Crystal, Symmetry, System, Method, Remark, Result, measured
Rb2HCl, P4/mmm, -, DFT (PBEsol), -, second-order elastic constant C13 5.03 GPa; second-order elastic constant C33 35.42 GPa; second-order elastic constant C44 5.69 GPa; ν_VRH 0.262; v_L (polycrystal) 3.146 km s⁻¹; v_t (polycrystal) 1.786 km s⁻¹, -
tetragonal BaPb3Pd, "I4mm, #107", -, DFT (PBEsol), without LO-TO splitting, ω_max(Γ) 153 cm^-1, -
trigonal Ge4Pt, "P3_121, #152", -, DFT (PBEsol), -, second-order elastic constant C33 181.7 GPa; second-order elastic constant C44 59.75 GPa; ν_VRH 0.279; v_L (polycrystal) 4.423 km s⁻¹; v_t (polycrystal) 2.449 km s⁻¹; elastic Debye temperature θ_D 311.2 K, -
tetragonal MgPd2Zr, "P4/mmm, #123", -, RPA@r²SCAN, -, formation enthalpy -0.67 eV atom⁻¹, -
monoclinic C2H12F6N6Ti, "C2/m, #12", (001) in-plane biaxial strain of +1.2%, HSE06+D3, -, first-shell Ti bond distance (max.) 1.873 angstrom; out-of-plane strain normal to (001) -1.333 %, -
orthorhombic Ge4Ni4Ti3, "Immm, #71", (001) in-plane biaxial strain of +0.5%, r2SCAN meta-GGA, -, V/N 13.8 Å³ per atom, -
tetragonal FeGeSc, "I4/mmm, #139", alternating spin-up and spin-down (001) planes, SOGGA11, doubtful: the cell isn't fully relaxed, V/N 17.1 Å³ per atom, -
CuSnO2, C2/m, -, optB88-vdW, "doubtful: the run may have ended in a false, metastable or unconverged electronic or spin state", V/N 17.7 Å³ per atom, -
rhombohedral Sn4Ti6Zr, "R-3m, #166", (0001) in-plane biaxial strain of +2%, DFT (PBEsol), -, density of states within about 0.4 eV of the Fermi energy 1.083 states/eV per atom; E(ε) − E(0) 10.69 meV atom⁻¹; average of the two in-plane principal stresses (tension taken as positive) 4.468 GPa, -
fcc Co, -, -, MEAM (force field), -, polycrystalline shear modulus in the Voigt-Reuss-Hill approximation 88.49 GPa; VRH Young's modulus 230.6 GPa; second-order elastic constant C11 279.9 GPa; second-order elastic constant C12 152.3 GPa; second-order elastic constant C44 110.2 GPa; ν_VRH 0.303, "Young's modulus 199.7 GPa (β (fcc), 298 K), C11 225 GPa (298 K), C12 160 GPa (298 K), C44 92 GPa (298 K), Poisson's ratio 0.337 (β (fcc), 298 K); Co (ε, hexagonal, P63/mmc): shear modulus 76 GPa"
orthorhombic CuInNiPd, "Pmmm, #47", -, N12, -, softest optical mode frequency at q = 0 (negative if unstable) 96.13 cm^-1, -
Hg3Zn2Te5, Cm, -, PET-OMat-S (machine-learned potential), -, bulk modulus B 36 GPa, -
cubic Cl6GaW, "F-43m, #216", -, HSE06 hybrid DFT, -, formation enthalpy -0.78 eV atom⁻¹, -
SiSn, F-43m, -0.75% biaxial strain in the (111) plane, DFT (PBEsol), without LO-TO splitting, ω_max(Γ) 349 cm^-1, -
monoclinic ordered In0.25Al0.5Ga0.25As0.5P0.5, "Cm, #8", -, HSE06 hybrid DFT, -, computed smallest direct gap 1.689 eV; median ħω of optical transitions 5.133 eV, -
tetragonal Al5CoRh4, "P4/mmm, #123", -, DFT (PBEsol), -, v_t (polycrystal) 3.814 km s⁻¹; elastic Debye temperature θ_D 540.4 K, -